Crystal & Space group & System & Method & Calculated direct gap Eg,dir [eV] & experiment \\
\hline
Ba7CaHf8O24 & Pm-3m, no. 221 & - & HSE06@PBE & 5.317 & - \\
LaBiSc2O6 & P-3m1, no. 164 & - & PBEsol0 & 3.969 & - \\
Ba2SnZrO6 & P4/mmm, no. 123 & - & PBE & 2.634 & BaZr0.5Sn0.5O3 (alloy, Pm-3m): band gap 4.2 eV (UV-vis diffuse reflectance at room temperature) \\
cubic zinc monoselenide & - & biaxially strained by -1.5% in the (001) plane & HSE06@PBE & 2.136 & unstrained ZnSe (zincblende, F-43m): band gap 2.7 eV (298 K) \\
CaMg2Bi2 & P-3m1, no. 164 & uniaxially strained by +3% along [0001], zero transverse strain & GW (G0W0@PBE) & 1.008 & - \\
tetragonal barium metatitanate & - & uniaxially strained by -3% along [001], zero transverse strain & HSE06 & 3.667 & unstrained BaTiO3 (tetragonal, P4mm): smallest direct gap 3.13 eV (single crystal, 298 K, from k^2 extrapolation, optical absorption edge) \\
MgCdSSe & P3m1, no. 156 & -2.4% (10-10) biaxial strain, out-of-plane dimension fixed & HSE06@PBE & 2.312 & - \\
GeSi3O8 & C2 & +2% biaxial strain in the (100) plane, other dimensions held & HSE06@PBE & 6.907 & - \\